At the r²SCAN+rVV10 level, trigonal Ge2Ga2S5 in P-3m1, #164 shows a density of states within about 0.2 eV of the Fermi level of 0.098 states/eV per atom.

According to EV93, monoclinic Na3Mn2BiO6 in C2, #5 has an electron effective mass of 1.95 electron masses.

At the PET-OMat-S (machine-learned potential) level, monoclinic FeCoPtNi in P2/m, #10 shows a shear modulus (Hill average) of 89.61 GPa, a Young's modulus (Hill average) of 232.9 GPa, a Poisson's ratio (Hill average) of 0.299, a longitudinal speed of sound in a polycrystal of 5.050 km/s, a transverse speed of sound in a polycrystal of 2.703 km/s and an elastic Debye temperature of 387.5 K.

According to r²SCAN, Ca2Rh in Pnma has a density of states within about 0.4 eV of the Fermi level of 0.479 states/eV per atom and an energy relative to the Fm-3m structure of -71.63 meV/atom.

In experiments on SiO2 (C2/c), the volume is 11.39 Å³/atom (diffraction). At the Vashishta (force field) level, coesite (SiO2) shows a volume of 11.8 Å³ per atom.

At the GGA-PBEsol level, orthorhombic Zr3Ti2Si3 in Cmcm, #63 (-0.5% equibiaxial strain in (100)) shows a volume of 17.4 Å³ per atom.

At the HSE06 level, orthorhombic CoNiRu6 in Cmmm, #65 shows a density of states within about 0.2 eV of the Fermi level of 0.644 states/eV per atom, a spin polarisation near the Fermi level of -6.41 % and a largest spin moment on one atom of 2.259 μB.

At the MACE-MPA-0 (machine-learned potential) level, tetragonal Cr8Ru in I4/mmm, #139 (+1.5% equibiaxial strain in (001)) shows an energy relative to the unstrained cell of 7.369 meV/atom and a mean in-plane stress, positive in tension of 6.426 GPa.

At the LDA level, C8H4Cl2N2 in C2/c (at 4 GPa) shows a calculated band gap of 2.07 eV.

According to MACE-MPA-0 (machine-learned potential), hexagonal InSnSb in P6_3mc, #186 has a volume of 30.9 Å³ per atom.

According to GGA-PBEsol, orthorhombic CrSb2 in Pnn2, #34 (uniaxial [100] strain of +2%) has a longest distance from Cr to its first shell of neighbours of 2.695 Å and a mean transverse strain of -0.628 %.

At the PBEsol+DMFT level, hexagonal TmNiGe in P6_3/mmc, #194 (with the lattice vectors of TmAuGe) shows a largest lasting moment of a d shell in the paramagnet of 0.111 μB, a largest instantaneous moment of a d shell of 1.026 μB and a mass enhancement of the quasiparticles of 1.338.

According to r²SCAN, monoclinic Sr2Pt6Si in C2/m, #12 (uniaxial [100] strain of -1.5%) has a longest distance from Pt to its first shell of neighbours of 3.189 Å and a mean transverse strain of 0.491 %.

At the rev-vdW-DF2 level, trigonal ordered NbS0.5Se1.5 in P3m1, #156 shows an elastic constant C33 of 49.91 GPa, an elastic constant C44 of 4.19 GPa and a Poisson's ratio (Hill average) of 0.319.

According to r²SCAN, tetragonal In2BiAs in P-4m2, #115 (with the lattice vectors of In2BiSb) has a mean distance to the nearest neighbour of 2.843 Å and a mean distance from the As site to its 4 nearest neighbours of 2.800 Å.

According to SCAN, tetragonal MnIr4CuGa2 in P4/mmm, #123 (remark: not the ground state) has a magnetic moment of 0.47 μB per atom.

According to HSE06, tetragonal CsK2InBr4 in I4/mmm, #139 (at 2 GPa) has a change in volume of -10.46 %.

When CO2 (solid, Pa-3) at ambient pressure is measured, the density is 1.56 g/cm³ (solid). At the HSE06+D3 level, tetragonal CO2 in P4_2/mnm, #136 (at 6 GPa) shows a lattice constant a of 3.887 Å, a lattice constant c of 4.414 Å, a density of 2.192 g/cm³, a mean distance to the nearest neighbour of 1.159 Å, a shortest distance from O to its first shell of neighbours of 1.159 Å and a longest distance from O to its first shell of neighbours of 1.159 Å.

When unstrained Zr2Si (I4/mcm) is measured, the volume is 19.39 Å³/atom (diffraction). According to GGA-PBEsol, Zr2Si in Pnma (+1.2% biaxial strain in the (001) plane) has a volume of 19.4 Å³ per atom.

According to HSE06, monoclinic Ti3Si2O in C2/m, #12 (remark: without LO-TO splitting) has a highest zone-center phonon of 460 cm⁻¹.

At the MACE-MPA-0 (machine-learned potential) level, hexagonal U3Fe2NiAl3 in P-62m, #189 shows a volume of 16.5 Å³ per atom.

At the HSE06 level, orthorhombic Y4S3O4 in Amm2, #38 (at 3 GPa) shows a calculated band gap of 3.26 eV.

At the HSE06+BSE level, trigonal Ca2PbCl6 in P-31m, #162 shows a binding energy of the lowest direct exciton of 0.989 eV, an energy of the lowest bright exciton of 4.110 eV and a refractive index at 589 nm with excitons of 1.976.

According to RS-DDH, tetragonal AgCdSbS4 in I-4, #82 has a calculated band gap of 2.33 eV.